DFT results

- C in #166: r2SCAN+D4 volume per atom 9.0 Å3/atom; vs lab value: C (Fd-3m): volume 5.67 Å³/atom (313 K, diffraction)